Computed values

Compound & Symmetry & System & Method & Remark & Result & experimental value \\
\hline
Sn2Cu & P-3m1 & - & r2SCAN meta-GGA & - & computed band gap 0.00 eV & - \\
hexagonal Ti$_2$AlB & P6$_3$/mmc & - & DFT (PBE) & - & density of states within about 0.2 eV of the Fermi energy 0.681 states/eV per atom & - \\
tetragonal Cd$_2$HgSSe$_2$ & I$\bar{4}$m2 & - & Stillinger-Weber (force field) & - & frequency of the lowest Γ-point optical mode (negative values denote imaginary frequencies) 68.55 cm^-1 & - \\
rock salt ZrC & - & pressurized to 8 GPa & DFT (PBEsol) & - & bulk modulus B$_0$ 268 GPa & ZrC (cubic, Fm-3m) at ambient pressure: bulk modulus 223 GPa (polycrystal, 293 K) \\
KF & Fm-3m & - & DFT (PBEsol) & without LO-TO splitting & ω$_{max}$(Γ) 183 cm^-1 & highest zone-centre phonon 185.8 cm⁻¹ \\
trigonal ScInN$_2$ & P3m1 & - & RPBE & - & formation energy per atom -0.64 eV per atom & - \\
cubic Rb$_3$KI$_4$ & Pm$\bar{3}$m & - & PBE0@PBE & - & computed band gap 5.62 eV & - \\
CaMg2Bi2 & P-3m1 & at 2 GPa & WC & - & reciprocal of the direction-averaged inverse hole effective mass 0.119 mₑ & CaMg2Bi2 (P-3m1) at ambient pressure: hole mass 0.46 m_e (single crystal, density-of-states mass from room-temperature Seebeck and Hall data) \\